When Ba3CdSb2O9 (space group P-3m1) is calculated with SevenNet-0 (machine-learned potential) (remark: without LO-TO splitting), the top zone-centre optical mode is 708 1/cm.
We ran PET-OMat-S (machine-learned potential) on Zr3W3Al2C4 (space group P-3m1) (remark: without LO-TO splitting) and found that its top zone-centre optical mode is 663 1/cm.
When magnesium germanium nitride (MgGeN2) (space group R3m) is calculated with DFT (PBE) (remark: without LO-TO splitting), the top zone-centre optical mode is 794 1/cm.
We ran DFT (PBEsol) on InAl2B2N5 (space group R3m) (remark: without LO-TO splitting) and found that its top zone-centre optical mode is 1173 1/cm.
When yttrium(III) fluoride (YF3) (space group Pm-3m) is calculated with DFT (PBE) (remark: without LO-TO splitting), the top zone-centre optical mode is 406 1/cm. Experimentally, YF3 (Pnma) has a highest zone-centre phonon of 514 cm⁻¹ (295 K, polarized Raman).
We ran MS2 on SiGe (space group Pmna) (+4.5% shear strain between [100] and [010]) (remark: without LO-TO splitting) and found that its top zone-centre optical mode is 513 1/cm. In experiments on Si0.5Ge0.5 (diamond-type random alloy, Fd-3m), the highest zone-centre phonon is 490 cm⁻¹ (film, 300 K, Raman scattering).
When LiCd2 (space group P6/mmm) is calculated with PET-OMat-S (machine-learned potential) (remark: without LO-TO splitting), the top zone-centre optical mode is 188 1/cm.
We ran vdW-DF-cx on MgZnO2 (space group P4/mmm) (ε_biax = +3% in the (001) plane, all other strains zero) (remark: without LO-TO splitting) and found that its top zone-centre optical mode is 478 1/cm.
We ran PET-OMat-S (machine-learned potential) on NbMo (space group Cmmm) (+3% biaxial strain in the (100) plane, other dimensions held) (remark: without LO-TO splitting) and found that its top zone-centre optical mode is 193 1/cm.
We ran DFT (PBEsol) on Mg4Se3Te (space group P3m1) (ε_[1-100] = -0.8%, uniaxial) (remark: without LO-TO splitting) and found that its top zone-centre optical mode is 317 1/cm.
When GaBNAs (space group P3m1) (in the unit cell of GaBNP) is calculated with PBE+D4 (remark: without LO-TO splitting), the top zone-centre optical mode is 958 1/cm.
When Cd2Zn2S3Se (space group P3m1) (biaxially strained by -3% in the (0001) plane) is calculated with Stillinger-Weber (force field) (remark: without LO-TO splitting), the top zone-centre optical mode is 461 1/cm.
When Cd2HgS3 (space group P3m1) (biaxially strained by +2% in the (0001) plane) is calculated with DFT (PBE) (remark: without LO-TO splitting), the top zone-centre optical mode is 270 1/cm.
When LuGa2AlO6 (space group Cm) is calculated with MACE-MPA-0 (machine-learned potential) (remark: without LO-TO splitting), the top zone-centre optical mode is 746 1/cm.
We ran SevenNet-l3i5 (machine-learned potential) on YFe3GaBi (space group P-6m2) (remark: not the ground state; without LO-TO splitting) and found that its top zone-centre optical mode is 280 1/cm.
We ran PBE+D3 on In2GaAlSe6 (space group R3) (remark: without LO-TO splitting) and found that its top zone-centre optical mode is 264 1/cm.
We ran GFN1-xTB (tight binding) on Al3InP4 (space group P-43m) (remark: without LO-TO splitting) and found that its top zone-centre optical mode is 360 1/cm.
We ran RPBE on RuSn2 (space group P4_2/mnm) (remark: without LO-TO splitting) and found that its top zone-centre optical mode is 236 1/cm.
When hafnium silicon selenide (HfSiSe) (space group P4/nmm) (biaxially strained by +1% in the (001) plane) is calculated with DFT (PBEsol) (remark: without LO-TO splitting), the top zone-centre optical mode is 336 1/cm.
We ran LAK on rutile tin(IV) oxide (remark: without LO-TO splitting) and found that its top zone-centre optical mode is 762 1/cm. As measured, it has a highest zone-centre phonon of 776 cm⁻¹ (rutile, single crystal, B2g, Raman).
We ran PET-OMat-S (machine-learned potential) on TaCu (space group P4/mmm) (remark: without LO-TO splitting) and found that its top zone-centre optical mode is 203 1/cm.
We ran MEAM (force field) on rock-salt titanium(III) nitride (space group Fm-3m) (ε_[001] = +3%, uniaxial) (remark: without LO-TO splitting) and found that its top zone-centre optical mode is 501 1/cm.
We ran DFT (PBE) on SrCuSb (space group F-43m) (remark: without LO-TO splitting) and found that its top zone-centre optical mode is 149 1/cm.
When NbRhCoAg (space group Pmmm) is calculated with MACE-MPA-0 (machine-learned potential) (remark: without LO-TO splitting), the top zone-centre optical mode is 227 1/cm.
We ran PET-OMAD-S (machine-learned potential) on red copper oxide (Cu2O) (space group R-3m) (ε_[1-100] = -1.2%, uniaxial) (remark: without LO-TO splitting) and found that its top zone-centre optical mode is 710 1/cm. Experimentally, unstrained Cu2O (cuprite, Pn-3m) has a highest zone-centre phonon of 605 cm⁻¹ (single crystal, infrared reflectance with Kramers-Kronig transformation).
When WMoSe4 (space group P-6m2) (biaxially strained by -0.8% in the (0001) plane) is calculated with GFN1-xTB (tight binding) (remark: doubtful: it relaxed to a cell whose proportions differ from the given one's by over 8%; without LO-TO splitting), the top zone-centre optical mode is 308 1/cm.
When In2AlN2Sb (space group Imm2) is calculated with PET-OMat-S (machine-learned potential) (remark: without LO-TO splitting), the top zone-centre optical mode is 633 1/cm.
When hexagonal perovskite rubidium nickel trichloride (biaxially strained by -1% in the (0001) plane) is calculated with DFT (PBEsol) (remark: without LO-TO splitting), the top zone-centre optical mode is 295 1/cm.
We ran PET-MAD-S 1.6+D3(BJ) (machine-learned potential) on GaAl3As3Sb (space group R3m) (remark: without LO-TO splitting) and found that its top zone-centre optical mode is 382 1/cm.
When cadmium monosulfide (CdS) (space group P6_3/mmc) is calculated with r²SCAN+rVV10 (remark: without LO-TO splitting), the top zone-centre optical mode is 277 1/cm. As measured, CdS (F-43m) has a highest zone-centre phonon of 246 cm⁻¹ (film, 4.1 nm, 100 K, in situ resonant Raman).
We ran MACE-MPA-0 (machine-learned potential) on TaZrSi2 (space group R-3m) (biaxially strained by +1% in the (0001) plane) (remark: without LO-TO splitting) and found that its top zone-centre optical mode is 340 1/cm.
When TaMoN2 (space group P-6m2) is calculated with PET-OMat-S (machine-learned potential) (remark: without LO-TO splitting), the top zone-centre optical mode is 598 1/cm.